Simulation summary

Cu2Sb in Fm-3m, No. 225; HSE06; E_form 0.06 eV atom⁻¹; vs experimental value: Cu2Sb (P4/nmm): formation enthalpy -12 kJ/mol (thermochemical compilation)
In5N2P2Sb in R3m, No. 160; r²SCAN+SOC; E_form 0.01 eV atom⁻¹